compound, space group, method, remark, highest optical phonon frequency at Γ [cm^-1], measured
Ca3HfSi2O9, P21/c, r2SCAN meta-GGA, without LO-TO splitting, 1051, -
SbF4, P21/c, r²SCAN+rVV10, without LO-TO splitting, 701, -
BeSb2, #15, r²SCAN+rVV10, without LO-TO splitting, 533, -
CsH3P2O6, #2, r2SCAN meta-GGA, without LO-TO splitting, 2876, -
Sr2SiO4, Fddd, r2SCAN meta-GGA, without LO-TO splitting, 902, -
LaVO4, P21/c, r2SCAN meta-GGA, without LO-TO splitting, 897, "highest zone-centre phonon = 881 cm⁻¹ (monazite, infrared)"
RbHf2(PO4)3, #167, r2SCAN meta-GGA, without LO-TO splitting, 1229, -
Sr2SnBiP, #11, r²SCAN+rVV10, without LO-TO splitting, 297, -
K3NaW2O8, #15, r2SCAN meta-GGA, without LO-TO splitting, 951, -
NdCu3Fe4O12, Im-3, r²SCAN+U, without LO-TO splitting, 597, -
Cr2ZrO8, #164, r²SCAN+rVV10, has imaginary modes; without LO-TO splitting, 1057, -
AgSO3, #14, r2SCAN meta-GGA, without LO-TO splitting, 1256, -